Task: estimate the N12-SX result for trigonal Pb5SnSe6 in P-3m1 (uniaxial strain ∥ [0001]: +3%).
Answer: calculated smallest direct gap 0.690 eV

Measurements on GeS2 (I-42d) find a volume of 22.88 Å³/atom (diffraction).
Task: estimate the MACE-MPA-0 (machine-learned potential) result for tetragonal GeS2 (germanium disulfide) in P41212.
Answer: volume 25.2 Å³/atom

Task: estimate the PBEsol result for tetragonal LaSi2 (lanthanum disilicide) in I41/amd (using the CmSi2 lattice constants).
Answer: mean distance to the nearest neighbour 2.548 Å and mean distance from the La site to its 12 nearest neighbours 3.047 Å

Q: What does PET-OMAD-S (machine-learned potential) give for monoclinic Hg5S3Se2 in Cm (uniaxial strain ∥ [010]: +0.8%)?
A: The volume is 26.7 Å³/atom.

Task: estimate the HSE06+D3 result for orthorhombic C8H6Br2N2 in Pca21.
Answer: calculated band gap 4.10 eV

Q: What does MACE-MPA-0 (machine-learned potential) give for monoclinic Pd6CoNi2Sn3 in C2/m?
A: The lowest optical phonon at the zone centre (negative if imaginary) is 56.94 cm⁻¹.

Task: estimate the rSCAN result for hexagonal CoNi3SiGe in P-6m2.
Answer: volume 11.0 Å³/atom

Q: What does MACE-MPA-0 (machine-learned potential) give for tetragonal Ag2CdSiO4 in I-4?
A: The shear modulus (Hill average) is 11.81 GPa, the Young's modulus (Hill average) is 33.93 GPa, the elastic constant C11 is 139.4 GPa, the elastic constant C12 is 87.15 GPa, the elastic constant C13 is 68.56 GPa and the elastic constant C33 is 100.1 GPa.